{"compound": "Nb8Cu2AlIn", "space_group": "P422", "method": "hybrid DFT (HSE06)", "bulk modulus [GPa]": 171}
{"compound": "B4 MgSe", "method": "DFT (r2SCAN)", "bulk modulus [GPa]": 50, "observed": "MgSe (Fm-3m): bulk modulus 62.8 GPa (powder, energy-dispersive X-ray diffraction under pressure)"}